DFT results

formula & space group & case & theory & remark & result & experiment \\
\hline
CdZn$_{2}$S$_{2}$Se & P3m1 & biaxially strained by +2.4% in the (0001) plane & Stillinger-Weber (force field) & - & volume 22.9 Å³ per atom & - \\
Ga$_{3}$PSb$_{2}$ & I$\bar{4}$m2 & - & SevenNet-0 (machine-learned potential) & - & formation energy -0.19 eV per atom & - \\
Pb2O3 & Cmcm & - & LDA & - & formation energy -1.22 eV per atom & Pb2O3 (P21/c): formation enthalpy -491.7 kJ/mol, or -1.019 eV/atom (298 K) \\
PbCuO$_{2}$ & P4/mmm & - & r²SCAN & - & density of states within about 0.2 eV of the Fermi level 0.281 states/eV per atom; mean Fermi velocity 5.338 10⁵ m/s & - \\
rhombohedral molybdenum disulfide & - & P = 1.5 GPa & PET-OMat-S+D3(BJ) (machine-learned potential) & - & volume 16.9 Å³ per atom & MoS2 (R3m) at ambient pressure: volume 17.68 Å³/atom (diffraction) \\
SnSiO$_{4}$ & C2 & at the lattice parameters of GeSiO$_{4}$ & SevenNet-l3i5 (machine-learned potential) & without LO-TO splitting & highest zone-center phonon 1109 cm⁻¹ & - \\
AgCu$_{2}$Sn & Fm$\bar{3}$m & - & PBE+D3(BJ) & - & density of states within about 0.2 eV of the Fermi level 0.226 states/eV per atom; mean Fermi velocity 11.75 10⁵ m/s & - \\
Mo$_{3}$WS$_{8}$ & Imm2 & biaxially strained by +1% in the (010) plane & r²SCAN+D3(BJ) & - & longest distance from S to its first shell of neighbours 2.417 Å; strain normal to the (010) plane -0.359 % & - \\
1T-platinum disulfide & - & -3.6% biaxial strain in (0001), no Poisson relaxation & GFN1-xTB (tight binding) & without LO-TO splitting & highest zone-center phonon 306 cm⁻¹ & PtS2 (P-3m1): highest zone-centre phonon 343 cm⁻¹ (film, Raman) \\
NaGa$_{4}$ & I4/mmm & -3.6% biaxial strain in (001), no Poisson relaxation & PBE & without LO-TO splitting & highest zone-center phonon 262 cm⁻¹ & - \\
Ga$_{6}$AlN$_{7}$ & C2/m & - & SevenNet-l3i5 (machine-learned potential) & - & volume 9.6 Å³ per atom & - \\
rock-salt MgS & Fm-3m & - & MACE-MPA-0 (machine-learned potential) & - & volume 17.7 Å³ per atom & volume 17.61 Å³/atom (diffraction) \\
RuCo2PdSi8 & P4/mmm & - & r²SCAN & - & calculated band gap 0.00 eV & - \\
Sc$_{4}$InN$_{5}$ & C2/m & - & PBEsol & - & electron effective mass 0.41 electron masses & - \\
AlIn2GaS6 & R3 & - & PBE+D3 & - & calculated band gap 0.94 eV & - \\
IrMoO$_{5}$ & Amm2 & biaxially strained by +4.5% in the (001) plane & PBE & - & density of states within about 0.2 eV of the Fermi level 0.367 states/eV per atom; mean in-plane stress, positive in tension 18.24 GPa & - \\
Ho₂NiRuO₆ & P2₁/c & - & PBE+U & - & lattice constant a 5.270 Å; lattice constant b 5.714 Å; lattice constant c 9.238 Å; β of the conventional cell 124.8 ° & - \\
NaYF$_{4}$ (sodium yttrium fluoride) & R$\bar{3}$m & - & PBE & - & formation energy -3.65 eV per atom & NaYF4 (alloy, P-6): formation enthalpy -2311 kJ/mol (298 K, oxide melt solution calorimetry) \\
TlI (thallium iodide) & Fm$\bar{3}$m & - & LDA & - & formation energy -0.80 eV per atom & TlI (Cmcm): formation enthalpy -123.8 kJ/mol (298 K) \\
WCrO$_{6}$ & - & isolated sheet, strained +3% along both in-plane axes & PET-MAD-S 1.6 (machine-learned potential) & - & energy relative to the unstrained cell 12.23 meV/atom; mean in-plane stress, positive in tension 3.522 N/m & - \\
GeSi$_{2}$C$_{2}$Sn & P3m1 & biaxially strained by +2.4% in the (0001) plane & PBE+D3(BJ) & - & density of states within about 0.2 eV of the Fermi level 0.108 states/eV per atom & - \\
Pb$_{2}$SSe & - & isolated sheet, in-plane uniaxial ε = -1%, ⊥ shortest lattice translation & r²SCAN & - & energy relative to the unstrained cell 0.348 meV/atom; uniaxial stress, positive in tension -0.248 N/m & - \\
PtPdSi$_{2}$ & Pmc2$_{1}$ & uniaxial [010] strain of +1.5%, laterally clamped & MACE-MPA-0 (machine-learned potential) & - & energy relative to the unstrained cell 2.730 meV/atom; uniaxial stress, positive in tension 3.790 GPa & - \\
Ti$_{2}$VCN$_{2}$ & Imm2 & - & PBEsol & - & formation energy -1.44 eV per atom & - \\